Simulation summary

| compound | symmetry | system | method | remark | highest-frequency Γ mode without LO–TO splitting [cm-1] | experiment |
|---|---|---|---|---|---|---|
| BaO | P42/mnm | - | PBEsol | without LO-TO splitting | 386 | BaO (Fm-3m): highest zone-centre phonon 146 cm⁻¹ (infrared TO mode) |
| monoclinic Na₂HgSiS₃Te | Cm | same cell size and shape as Ag₂HgSiS₃Te | MACE-MPA-0 (machine-learned potential) | without LO-TO splitting | 516 | - |
| monoclinic GeSbAs₂ | Cm | - | PET-OMAD-S (machine-learned potential) | without LO-TO splitting | 203 | - |
| cubic Ca-Cu-In compound CaCu₄In | F-43m | - | r2SCAN | without LO-TO splitting | 247 | - |
| orthorhombic GeNb₃C₃Sn | Pmm2 | - | r²SCAN+rVV10 | without LO-TO splitting | 667 | - |
| Mg3Y2Hf | P4/mmm | - | PBEsol | without LO-TO splitting | 245 | - |
| K2Li2HfTe4 | C222 | - | PET-OMat-S+D3(BJ) (machine-learned potential) | without LO-TO splitting | 388 | - |
| Pd5Sn | R32 | - | r2SCAN | without LO-TO splitting | 202 | - |
| rhombohedral K₃SbSe₃ | R3m | same cell size and shape as K₃SbTe₃ | PBEsol | without LO-TO splitting | 209 | - |
| rhombohedral In₅N₄P | R3m | under 5 GPa | PBEsol | without LO-TO splitting | 582 | - |
| B2 MnRh | - | (110)-plane biaxial strain: +1.6% | PBEsol | without LO-TO splitting | 233 | - |
| tetragonal Ga₂AlPSb₂ | I-4m2 | - | PBEsol | without LO-TO splitting | 353 | - |